DFT results

| compound | space group | case | theory | average volume per atom [Å^3/atom] | measured |
|---|---|---|---|---|---|
| hexagonal close-packed Ru | - | - | SCAN | 13 | volume = 13.57 Å³/atom (diffraction) |
| ordered Zr₀.₅Ti₀.₅O₂ | P2₁/m, No. 11 | under 9 GPa pressure | r²SCAN | 10 | - |